Measurements on AlO(OH) (Pmn21) find a shear modulus of 145.2 GPa (single crystal, Brillouin scattering). r2SCAN+rVV10 predicts that AlO(OH) (space group Cmc21) has an elastic shear modulus of 77 GPa and a tensile modulus of 189 GPa.